Q: What does HSE06 give for Sr2P2O2S3 (space group #12)?
A: The cell volume per atom is 19.5 Å³/atom.

Task: estimate the HSE06 result for LaNiPdAs2 (space group I-4m2) (remark: without LO-TO splitting).
Answer: ω_max(Γ) 231 1/cm

Q: What does vdW-DF-C09 give for TiBa2LiO6 (space group #225) (in the LiBa2RuO6 lattice) (remark: doubtful: a missing or small moment may come from starting with too little spin, or none)?
A: The density of states within about 0.2 eV of the Fermi energy is 1.316 states/eV per atom and the maximum local spin moment is 0.000 μB.

Task: estimate the LDA result for BiSbO3 (space group #33).
Answer: conduction-band effective mass 0.56 m_e

Task: estimate the optB88-vdW result for AuCuTe2 (space group #156).
Answer: formation energy 0.01 eV/atom

Q: What does SevenNet-l3i5+D3(BJ) (machine-learned potential) give for Cd6HgSe3Te4 (space group R3m)?
A: The formation energy is -0.39 eV/atom.

Q: What does r²SCAN give for Fe2LaGe2 (space group #139)?
A: The density of states within about 0.2 eV of the Fermi energy is 0.698 states/eV per atom.

Q: What does HSE06 give for TiZr2N (space group Immm)?
A: The cell volume per atom is 16.7 Å³/atom.

Q: What does MACE-MPA-0 (machine-learned potential) give for LaAgAlIn (space group F-43m)?
A: The min. optical phonon freq. at Γ (imag. as negative) is 98.27 1/cm.

Task: estimate the HSE06 result for L10 PtV (biaxially strained by -1% in the (001) plane).
Answer: cell volume per atom 13.6 Å³/atom
In experiments on unstrained PtV (P4/mmm), the volume is 14.08 Å³/atom (diffraction).

Task: estimate the PET-OMAD-S (machine-learned potential) result for AlNb2TaB8 (space group #191).
Answer: Voigt–Reuss–Hill shear modulus 132.7 GPa, E_Hill 334.5 GPa, C11 521.5 GPa, C12 63.35 GPa, C13 139.6 GPa and C33 368.5 GPa

Task: estimate the HSE06 result for rock-salt NaCl.
Answer: calculated smallest direct gap 6.553 eV
Experimentally, it has a band gap of 8.5 eV.

Q: What does GGA-PBEsol give for Co2CsP2 (space group #139)?
A: The cell volume per atom is 18.9 Å³/atom.

Q: What does SCAN0 give for TiLi2O3 (space group #65) (in the Li2ZrO3 lattice)?
A: The calculated band-gap energy is 4.17 eV.

Q: What does B3LYP+SOC give for In2LaO4I (space group #123)?
A: The calculated band-gap energy is 0.72 eV.

Q: What does GGA-PBEsol give for ordered CsLiTe0.75Se0.25 (space group #107)?
A: The harmonic average of the effective mass of holes over crystal directions is 0.750 m_e, the Voigt–Reuss–Hill shear modulus is 10.22 GPa, the E_Hill is 25.60 GPa, the C11 is 40.24 GPa and the C12 is 2.06 GPa.

Task: estimate the r2SCAN+rVV10 result for 1T-HfSe2 ([1-100]–[11-20] shear strain: +1.8%) (remark: doubtful: two programs disagree under rev-vdW-DF2).
Answer: calculated band-gap energy 0.72 eV
Measurements on HfSe2 (P-3m1) find a band gap of 1.13 eV (n-type).

Task: estimate the MS2 result for ordered BaAgBiSe2.5S0.5 (space group #6) (remark: doubtful: it includes the strain energy of another functional's geometry).
Answer: mixing enthalpy with respect to P21/m BaAgBiSe3 and P21/m BaAgBiS3 2.050 meV per atom

Q: What does GGA-PBEsol give for SrGeSb2O8 (space group #12)?
A: The Debye characteristic temperature from elastic data is 333.3 K.

Task: estimate the SevenNet-0 (machine-learned potential) result for Ta2Hf2C3 (space group #139).
Answer: cell volume per atom 13.3 Å³/atom

Q: What does LDA give for ordered NaSn0.5Ge0.5Cl3 (space group #146)?
A: The harmonic average of the effective mass of holes over crystal directions is 0.683 m_e.

Q: What does EAM (force field) give for AgTi (space group #51) (biaxially strained by -1.2% in the (010) plane) (remark: without LO-TO splitting)?
A: The ω_max(Γ) is 255 1/cm.

Task: estimate the HSE06 result for Re3Nb2 (space group #12) (remark: without LO-TO splitting).
Answer: ω_max(Γ) 260 1/cm

Task: estimate the HSE06 result for RhV (space group #10).
Answer: calculated band-gap energy 0.00 eV

Task: estimate the SCAN0 result for HgCuAgSiSe4 (space group #82).
Answer: calculated band-gap energy 1.73 eV

Task: estimate the r²SCAN result for NiCoGeSi3 (space group #160) (ε = +1.6% along [0001], all other strain components zero).
Answer: density of states within about 0.2 eV of the Fermi energy 0.201 states/eV per atom, energy difference ΔE with respect to the unstrained lattice 2.718 meV per atom and uniaxial tensile stress (negative in compression) 4.059 GPa

Task: estimate the HSE06 result for ordered Ba0.25Sr0.75CaSn (space group #6).
Answer: cell volume per atom 36.1 Å³/atom

Task: estimate the PBEsol+D3(BJ) result for GaInSe3 (space group #36) (remark: doubtful: it includes the strain energy of another functional's geometry).
Answer: formation energy -0.54 eV/atom

Q: What does GGA-PBEsol give for ordered InAs0.5P0.25Sb0.25 (space group #82) (biaxially strained by -1% in the (001) plane) (remark: without LO-TO splitting)?
A: The ω_max(Γ) is 298 1/cm.

Task: estimate the vdW-DF3-opt2 result for Co2TiP2 (space group #164).
Answer: calculated band-gap energy 0.00 eV

Q: What does LDA+U give for ordered CdSe0.25Te0.75 (space group #25)?
A: The cell volume per atom is 31.6 Å³/atom.

Q: What does GGA-PBEsol give for BaZnOTe (space group Cmcm)?
A: The shear sound speed (polycrystalline) is 2.143 km/s and the Debye characteristic temperature from elastic data is 250.0 K.